Simulation summary

InScAl2Sb4 (space group Pmm2) by PET-OMAD-S (machine-learned potential) → V/N 31.8 Å³ per atom
cubic Sr2HfPbO6 (space group Fm-3m, no. 225) by DFT-r2SCAN → V/N 14.5 Å³ per atom
tetragonal ReMoO6 (space group P4mm, no. 99) by PET-OMat-S (machine-learned potential) → V/N 13.8 Å³ per atom
rhombohedral ordered Sc0.5In0.5N (space group R-3m, no. 166), at 4 GPa by PET-MAD-S 1.6+D3(BJ) (machine-learned potential) → V/N 11.5 Å³ per atom
trigonal ordered Cd0.5Zn0.5Se (space group P3m1, no. 156) by PET-OMAD-S (machine-learned potential) → V/N 25.2 Å³ per atom
SnMoS2Se2 (space group R3m) by rev-vdW-DF2 → V/N 21.9 Å³ per atom
trigonal Ca2NF (space group P-3m1, no. 164) by DFT-r2SCAN → V/N 15.7 Å³ per atom
tetragonal HfCoNiSi2 (space group I-4m2, no. 119), +0.75% biaxial strain in the (100) plane by PET-OMat-S (machine-learned potential) → V/N 13.5 Å³ per atom
monoclinic TaWGe2Si2 (space group Cm, no. 8) by DFT-PBE → V/N 15.2 Å³ per atom
trigonal NbMoCN (space group P3m1, no. 156), +1% uniaxial strain along [1-100] by SevenNet-l3i5 (machine-learned potential) → V/N 11.1 Å³ per atom
rhombohedral Hf5CN4 (space group R-3m, no. 166), -2.4% biaxial strain in the (0001) plane by DFT-PBEsol → V/N 11.2 Å³ per atom
tetragonal ordered Ge0.5Si2.5N4 (space group I-4, no. 82), -2% uniaxial strain along [110] by DFT-PBEsol → V/N 9.8 Å³ per atom
monoclinic ordered NbAs0.375P0.625 (space group Cm, no. 8), +3% biaxial strain in the (001) plane by DFT-PBEsol → V/N 16.7 Å³ per atom
tetragonal ordered Na2S0.5Se0.5 (space group P4/mmm, no. 123), -1% biaxial strain in the (001) plane by PET-MAD-S 1.6 (machine-learned potential) → V/N 24.1 Å³ per atom
tetragonal Pb2InNbO6 (space group P4/mmm, no. 123) by DFT (LDA) → V/N 13.4 Å³ per atom
orthorhombic ordered Sn0.5Si0.5O2 (space group Pmn21, no. 31) by PET-OMat-S (machine-learned potential) → V/N 10.2 Å³ per atom
tetragonal MoSiC2 (space group P-4m2, no. 115), +1% biaxial strain in the (001) plane by DFT-r2SCAN → V/N 11.9 Å³ per atom
tetragonal ordered Si1.5Ge0.5C (space group I-4m2, no. 119) by DFT-r2SCAN → V/N 13.2 Å³ per atom
beta-Si3N4, +1% uniaxial strain along [11-20] by PET-MAD-S 1.6 (machine-learned potential) → V/N 10.4 Å³ per atom [measured: unstrained Si3N4 (P63/m): volume = 10.39 Å³/atom (200 K, diffraction)]
monoclinic Ag6STeI2 (space group C2, no. 5), -0.75% uniaxial strain along [001] by PET-OMAD-S (machine-learned potential) → V/N 24.8 Å³ per atom
monoclinic PbPdCo2O4 (space group P2/m, no. 10) by DFT-PBEsol → V/N 11.3 Å³ per atom
cubic Mn6AlGaC2 (space group Fm-3m, no. 225), -1.6% uniaxial strain along [111] by CHGNet 0.3.0 (machine-learned potential) → V/N 11.0 Å³ per atom
orthorhombic RhCo (space group Cmmm, no. 65) by DFT (LDA) → V/N 12.2 Å³ per atom
rhombohedral NbTi3C4 (space group R-3m, no. 166) by MACE-MPA-0 (machine-learned potential) → V/N 10.5 Å³ per atom